compound; space group; case; functional; result; experiment
Cd2GeSiP4; I-4; Na on Cd's site; r2SCAN, against HSE06's band edges; "donor energy level below the bottom of the conduction band 1.75 eV; depth of the deepest CTL from the closest band edge 0.33 eV; depth of the impurity acceptor level above the top of the valence band 0.33 eV"; -
Ga2LiAsS2; I-4m2, No. 119; -; r2SCAN+rVV10; atomic volume 20.6 Å^3/atom; -
HfLi2N2; P63/mmc, No. 194; -; r²SCAN; "ρ 7.40 g/cm3; energy of cohesion 4.99 eV per atom"; -
VGaO4; I-4, No. 82; -; r²SCAN; "ρ 2.63 g/cm3; energy of cohesion 5.44 eV per atom"; -
SnCdF6; P21/c, No. 14; no spin; r2SCAN+rVV10; atomic volume 14.8 Å^3/atom; SnCdF6 (R-3): volume = 15.06 Å³/atom (diffraction)
Ta2NdO6F; Imma, No. 74; -; r2SCAN+rVV10; atomic volume 14.2 Å^3/atom; -
Li3CuHgZnSnSiS8; P1; -; HSE; "calculated direct gap Eg^dir 2.14 eV; calculated Eg (with SOC) 2.14 eV"; -
Gd3NSe3; Pnma, No. 62; -; r2SCAN+rVV10; "G 34 GPa; Young's modulus of elasticity 87 GPa"; -